Simulation summary

Formula	Symmetry	System	Functional	Remark	Result	measured
MoZn2	P63/mmc	(10-12) slab	DFT (PBEsol)	-	γ_surf 2.15 J/m2	-
CuAuWTe4	P21/m	-	r2SCAN meta-GGA	-	formation energy 0.01 eV atom⁻¹	-
MgBeSiO4	Pnma	temperature: 300	r2SCAN meta-GGA	-	r2SCAN Boltzmann-transport lattice thermal conductivity κl along the best-conducting direction at 300 K 29.41 W/(m K); mean κ_lat at 300 K with no phonon–isotope scattering (r2SCAN phonon BTE) 24.64 W/(m K); four-phonon contribution to the total scattering rate of heat-carrying phonons at 300 K (BTE, r2SCAN) 3.0 %; phonon mean free path at 50% cumulative lattice thermal conductivity at 300 K (BTE, r2SCAN) 55.0 nm; lattice thermal conductivity κa at 300 K from r2SCAN BTE calculations 15.94 W/(m K); lattice thermal conductivity along the b axis at 300 K (BTE, r2SCAN) 29.41 W/(m K)	-
Tl2CuCdScTe4	Cm	-	r2SCAN meta-GGA	-	volume 30.6 A^3/atom	-
Ni2Cu5Al	P4/mmm	spin-orbit: if heavy	r2SCAN meta-GGA	-	phonon-limited resistivity at 300 K along the most conductive direction (r2SCAN, with any spin-orbit correction) 2.86 μΩ cm; ρ_max/ρ_min over directions (r2SCAN, SOC-corrected where applicable) 1.20; ρph(77 K) from Ziman's formula (r2SCAN, with any SOC correction) 0.45 μΩ cm; temperature coefficient of the phonon-limited resistivity at 300 K (r2SCAN, with any spin-orbit correction) 0.370 % per K; r2SCAN Drude scattering time τ of electrons at 300 K, including any SOC correction 32.6 fs; Drude plasma frequency from r2SCAN, SOC-corrected where applicable 6.83 eV	-
Dy6ReO12	P21/c	-	r2SCAN meta-GGA	-	shear modulus G 67 GPa; elastic modulus 175 GPa	-
BONH2	Cc	-	QSGW with the vertex	-	vertex-corrected QSGW band gap 9.54 eV; minimum direct band gap from QSGW with vertex corrections 9.54 eV	-
GeSe	Cmc21	-	r²SCAN+D4	-	compression modulus 26 GPa	GeSe (Pnma): bulk modulus 37.9 GPa
Ba15SrBi8Al8O48	F-43m	-	r2SCAN meta-GGA	-	shear modulus G 94 GPa; elastic modulus 232 GPa	-
ZrN	R-3m	-	r2SCAN meta-GGA	-	room-temperature resistivity 31.6 μΩ cm	ZrN (fcc, Fm-3m): resistivity 21 μΩ cm
SmAcBe2O5	P21/c	-	r2SCAN meta-GGA	-	theoretical density 7.59 g/cc; formation energy ΔEcp relative to the most competing phases 29 meV atom⁻¹	-
CdZnS2	R3m	-	HSE06+D3	-	formation energy -0.82 eV atom⁻¹	-
Rb4Re2O9	P1	-	r2SCAN meta-GGA	-	shear modulus G 9 GPa; elastic modulus 24 GPa	-
MnGe2O6	P42/mnm	-	HSE06 hybrid DFT	-	calculated smallest direct gap 3.27 eV; calculated band gap in the presence of spin-orbit coupling 3.05 eV; theoretical density 5.92 g/cc; formation energy ΔEcp relative to the most competing phases 2 meV atom⁻¹	-
Fe2SiO4 spinel	-	-	r²SCAN+U, with HSE06's ε∞	-	maximum zone-center phonon frequency with LO-TO splitting 959 cm-1; negative-permittivity bandwidth in the 770–1250 cm⁻¹ range 107 cm-1	-
Y2IrAlH12	R3m	(11-20) surface	r2SCAN meta-GGA	-	ionization potential (IP) 5.76 eV	-
HoTaC2	R-3m	(10-14) slab	r2SCAN meta-GGA	-	E_vac − EF 3.80 eV	-
HgSe2	Pa-3	-	r²SCAN+rVV10	-	theoretical density 7.82 g/cc; formation energy ΔEcp relative to the most competing phases 99 meV atom⁻¹; cohesive energy 2.12 eV atom⁻¹	-
Zr5Ni4P4	I4/m	-	r2SCAN meta-GGA	-	intrinsic London penetration depth from r²SCAN, with any correction for spin-orbit coupling 80 nm; coherence length ξ of the defect-free superconductor 2476 nm; λep⟨(ħω)²⟩ in r²SCAN, including any correction for spin–orbit coupling 238 meV²; α²F-weighted log-average phonon energy from r2SCAN, including any correction for SOC 22.9 meV	-
SrPtSb2	Cmcm	-	r2SCAN meta-GGA	-	room-temperature resistivity 38.6 μΩ cm	-
HgIn2Se4	I-42m	-	r2SCAN meta-GGA	-	formation energy -0.60 eV atom⁻¹	-
BeCN2	Pna21	-	time-dependent LDA	-	energy loss at the strongest EEL peak by time-dependent density functional theory 30.8 eV	-
SrCa2Co3N3	Cmmm	temperature: 300	r2SCAN meta-GGA	without scattering by spins	r2SCAN Boltzmann-transport lattice thermal conductivity κl along the best-conducting direction at 300 K 64.46 W/(m K); mean κ_lat at 300 K with no phonon–isotope scattering (r2SCAN phonon BTE) 27.39 W/(m K); lattice thermal conductivity κa at 300 K from r2SCAN BTE calculations 6.36 W/(m K); lattice thermal conductivity along the b axis at 300 K (BTE, r2SCAN) 9.40 W/(m K); κL along c at 300 K (r2SCAN-BTE) 64.46 W/(m K)	-
Ga3AlTeSe3	P3m1	-	TASK	-	calculated TASK band gap indirectness (E_dir − Eg) 0.00 eV	-
SnSi4N6	P21/m	-	r2SCAN meta-GGA	-	theoretical density 3.45 g/cc; cohesive energy 5.59 eV atom⁻¹	-
YTiTaO6	P-3	-	r²SCANh	-	calculated energy band gap 4.84 eV	-
GeIrSe	Pbca	-	DD-RSH-CAM with spin-orbit coupling	-	calculated energy band gap 1.07 eV	-
LiAl4O5(OH)3	R3m	-	r2SCAN meta-GGA	-	high-frequency dielectric constant ε∞ 2.87; wavenumber of the lowest optical phonon at the Γ point 48 cm-1; maximum zone-center phonon frequency with LO-TO splitting 2360 cm-1; average frequency of the IR-active modes 297 cm-1	-
CsCdAuTe2	Cccm	-	r²SCANh	without LO-TO splitting	ω_max(Γ) 193 cm-1	-
ZnGaNbWMoO8	Cc	-	r2SCAN meta-GGA	-	shear modulus G 91 GPa; elastic modulus 238 GPa	-
Mn2AlB2 MAB phase	Cmmm	-	DFT (PBEsol)	-	magnetic moment per atom 0.00 μB per atom	-
Mg6Cd2SeS7	P3m1	temperature: 300	HSE06 hybrid DFT	-	c-axis lattice thermal conductivity at 300 K from the Boltzmann transport equation with HSE06 2.76 W/(m K)	-